First-principles data

Within r2SCAN+D3(BJ), ordered Hf0.6Ti0.4SSe [Cm] (-2% (010) biaxial strain) is found to have a calculated bandgap energy of 0.17 eV.
Within optB88-vdW, MgCd2Zn4Te7 [R3m] (-0.75% (0001) biaxial strain) is found to have a calculated bandgap energy of 0.87 eV.
Within PBEsol, MnTcF6 [Fm-3m] (non-spin-polarized) is found to have a calculated bandgap energy of 0.00 eV.
Fe4CoAl2 [R-3m] (at 2 GPa) was studied in PBEsol+SOC, where its calculated bandgap energy equals 0.00 eV.
Cu6PbO8 [Fm-3m] (at 6 GPa) was studied in rMS-RPBEl, where its calculated bandgap energy equals 0.00 eV.
V5Rh6Ni [Immm] (under uniaxial strain of -3% in the [100] direction, other dimensions fixed) was studied in HSE06, where its calculated bandgap energy equals 0.00 eV.
NaLu2NbO6 [R3] (R3 ordering, 25% unlike pairs) was studied in PBEsol, where its calculated bandgap energy equals 3.43 eV.
Pt5Rh2Al7 [Cmmm] was studied in BLYP, where its calculated bandgap energy equals 0.00 eV.
Within r2SCAN+rVV10, TlCrO2Cl2 [Pmm2] (alternating spin-up and spin-down (010) planes) is found to have a calculated bandgap energy of 1.48 eV.
Within MS2, Rb2ZrBr5Cl [I4mm] is found to have a calculated bandgap energy of 3.14 eV.
Within r2SCAN0, K3GaF6 [I4/m] (constrained to the K3AlF6 lattice) is found to have a calculated bandgap energy of 9.78 eV.
C6H8O4 [P1] (at 4 GPa) was studied in rMGGAC, where its calculated bandgap energy equals 3.56 eV.
Ba2TlPCl2 [P-6m2] (uniaxial strain ∥ [1-100]: -0.75%) was studied in PBE0@PBE, where its calculated bandgap energy equals 2.02 eV.
Within B1WC, Cs3Cu2Cl3IBr [I-4m2] is found to have a calculated bandgap energy of 2.16 eV.
Within vdW-DF3-opt2, La2Cu4P3 [I-4m2] is found to have a calculated bandgap energy of 0.00 eV.
Within HSE06, LaAgTiO4 [P4/nmm] (at 3 GPa) is found to have a calculated bandgap energy of 3.11 eV.
Within MN12-SX, orthorhombic benzene (C6H6) (+0.75% (010) biaxial strain) is found to have a calculated bandgap energy of 5.21 eV. Experiment gives unstrained C6H6 (Pbca) an optical gap of 4.7 eV (lowest singlet exciton).
Within PBEsol, SnPbGe2 [Cc] is found to have a calculated bandgap energy of 0.00 eV.
wurtzite AlAs [P6_3mc] (uniaxial strain ∥ [0001]: -1%) was studied in PBE0@PBE, where its calculated bandgap energy equals 3.02 eV. Measurements on unstrained AlAs (F-43m) find a band gap of 2.16 eV.
Cu2HgIn2Se5 [Cm] was studied in r2SCAN0, where its calculated bandgap energy equals 1.17 eV.
Within PBEsol, CoIr3Ga4 [Im-3m] is found to have a calculated bandgap energy of 0.00 eV.
Within HSE06+D3, C4H8N2S2 [C2/c] (at 4 GPa) is found to have a calculated bandgap energy of 4.68 eV.
BaSiO3 [R-3m] was studied in HSE06, where its calculated bandgap energy equals 5.42 eV.
Cs2LiInCl6 [Fm-3m] was studied in HSE06, where its calculated bandgap energy equals 4.31 eV.